Within r2SCAN, ZnCu3V2 (P4/mmm, tetragonal) is found to have a formation energy of 0.05 eV/atom.
As measured, PtTi3 (A15) has a band gap of 0 eV (a metal, no gap). PtTi3 (P63/mmc, hexagonal) was studied in HSE06, where its calculated band gap equals 0.00 eV.
BiBa4SbO8 (Cmmm, orthorhombic) was studied in r2SCAN, where its electron band mass equals 0.51 mₑ.
Within HSE06, Co3CdO4 (P-4m2, tetragonal) (remark: not the ground state) is found to have a formation energy of -1.38 eV/atom.
Within r2SCAN+rVV10, SrPbO2 (Pmc21) is found to have an electron band mass of 0.36 mₑ.
ordered Zr0.5Ti0.5Ni3 (Cmmm, orthorhombic) was studied in SOGGA, where its formation energy equals -0.41 eV/atom.
ordered Mg0.5Hg0.5Te (Pmn21, orthorhombic) was studied in PBEsol, where its polycrystalline transverse sound velocity equals 1.439 km s⁻¹ and its Debye temperature derived from elastic moduli equals 148.9 K.
Within SG4, AlGaS2Se (Cm, monoclinic) (biaxial ε_∥ = +1%, (100) plane) (remark: without LO-TO splitting) is found to have an ω_max(Γ) of 487 cm-1.
In experiments on unstrained ZnS (10-layer polytype, P63mc), the volume is 19.76 Å³/atom (diffraction). 10H-zinc monosulfide (biaxial ε_∥ = -0.75%, (11-20) plane) was studied in MACE-MPA-0 (machine-learned potential), where its cell volume per atom equals 20.0 Å³/atom.
Within PBEsol, NiGeO3 (R-3, rhombohedral) is found to have a bulk modulus of 210 GPa.
WFr2OCl5 (I4mm, tetragonal) ((001) plane strained biaxially by +3%, remaining dimensions unchanged) was studied in optB86b-vdW (remark: doubtful: the average over energy may be far from the value at the Fermi level itself, and can even change the other way), where its electronic density of states near the Fermi level (within about 0.2 eV) equals 0.546 states/eV per atom.
Ni2LaMgP2 (P-3m1, trigonal) ((11-20) plane strained biaxially by -1.5%, remaining dimensions unchanged) was studied in PBEsol, where its calculated band gap equals 0.00 eV.
Within PET-OMat-S (machine-learned potential), Ir2RuW (P4/mmm, tetragonal) is found to have an isotropic shear modulus μ (Hill approximation) of 200.2 GPa, a Hill Young's modulus E_H of 498.5 GPa, a second-order elastic constant C11 of 512.0 GPa, a second-order elastic constant C12 of 242.1 GPa, a second-order elastic constant C13 of 225.2 GPa and a second-order elastic constant C33 of 523.7 GPa.
Within AM05, RhMnBaP2 (I-4m2, tetragonal) is found to have a lowest zone-center optical phonon frequency (negative if imaginary) of 92.51 cm-1.
ordered CdSe0.75S0.25 (P-43m, cubic) was studied in PBEsol, where its cell volume per atom equals 27.3 Å³/atom.
MnP-type PdSi (Pnma) (-3% biaxial strain in the (001) plane, other dimensions held) was studied in HSE06, where its electronic density of states near the Fermi level (within about 0.2 eV) equals 0.213 states/eV per atom, its strain energy per atom equals 32.44 meV atom⁻¹ and its direction-averaged in-plane stress σ_ip (positive for tension) equals -12.69 GPa.
PbCdAg2S2Se2 (Fmm2, orthorhombic) (shear strain of +1.2% between the [100] and [010] directions) was studied in r2SCAN, where its lowest zone-center optical phonon frequency (negative if imaginary) equals 26.42 cm-1.
Within PBEsol, Au2KP2 (I4/mmm, tetragonal) (remark: without LO-TO splitting) is found to have an ω_max(Γ) of 383 cm-1.
ordered Mg0.2Hg0.8S0.6Te0.4 (R3m, rhombohedral) was studied in HSEsol, where its calculated band gap equals 0.00 eV.
ordered Cd0.375Hg0.25Zn0.375S (P3m1, trigonal) was studied in PBEsol, where its lowest zone-center optical phonon frequency (negative if imaginary) equals 17.79 cm-1.
rutile iridium(IV) oxide (shear strain of +2.25% between the [100] and [001] directions) was studied in HSE06, where its lowest zone-center optical phonon frequency (negative if imaginary) equals 190.7 cm-1.
Within PBEsol, BiFeLa3 (R3m, rhombohedral) is found to have a formation energy of -0.46 eV/atom.
Within r2SCAN, Ta5V (P4/mmm) (+1.5% uniaxial strain along [110]) is found to have a lattice parameter a of 3.270 Å, a c of 9.751 Å, a density of 15.22 g/cc, a mean NN distance of 2.788 Å, a minimum first-shell coordination distance d_min of Ta of 2.743 Å and a distance from Ta to its farthest first-shell neighbor of 3.364 Å.
AlB2N2P (I-4m2, tetragonal) (-1.5% axial strain in the [110] direction) was studied in r2SCAN, where its calculated min. direct gap equals 1.537 eV.
Within PET-OMAD-S (machine-learned potential), InZnPtMg (F-43m, cubic) is found to have a lowest zone-center optical phonon frequency (negative if imaginary) of 76.80 cm-1.
Within PET-MAD-S 1.6 (machine-learned potential), GaCs2AgF6 (P-3m1, trigonal) is found to have a bulk modulus of 21 GPa.
In the lab, Mg3V2O8 (Cmce) shows a = 6.061, b = 11.44, c = 8.312 Å (powder XRD, on the paper's own axes). In the lab, unstrained Mg3V2O8 (orthorhombic, Cmce) shows a density of 3.473 g/cm³ (calculated crystallographic density). Mg3V2O8 (Cmce) (+1% biaxial strain in the (001) plane) was studied in r2SCAN, where its lattice parameter a equals 6.091 Å, its unit cell dimension b equals 11.55 Å, its c equals 8.233 Å, its density equals 3.472 g/cc, its mean NN distance equals 1.791 Å and its minimum first-shell coordination distance d_min of V equals 1.696 Å.
Measurements on GaAs (P63mc) find a highest zone-centre phonon of 267 cm⁻¹ (nanostructure, Raman scattering at room temperature). wurtzite gallium monoarsenide (P63mc, hexagonal) was studied in PBEsol (remark: without LO-TO splitting), where its ω_max(Γ) equals 263 cm-1.
Within rigid-ion Morse (force field), SnSrSc2O6 (R3, rhombohedral) is found to have a bulk modulus of 154 GPa.
Within PET-OMat-S (machine-learned potential), Sr4N2Se (Cmcm, orthorhombic) is found to have an isotropic shear modulus μ (Hill approximation) of 25.34 GPa, a Hill Young's modulus E_H of 64.56 GPa, a Poisson's ratio ν_H in the Hill approximation of 0.274, a longitudinal sound speed in the polycrystalline material of 4.291 km s⁻¹, a polycrystalline transverse sound velocity of 2.394 km s⁻¹ and a Debye temperature derived from elastic moduli of 273.0 K.
spinel cadmium indium oxide (biaxial ε_∥ = -2.4%, (111) plane) was studied in PBEsol, where its strain energy per atom equals 11.90 meV atom⁻¹ and its direction-averaged in-plane stress σ_ip (positive for tension) equals -5.833 GPa.
Within PBEsol, AgSrO2 (C2/m, monoclinic) (+2.4% axial strain in the [001] direction) (remark: doubtful) is found to have a static dielectric constant κ of 19.1.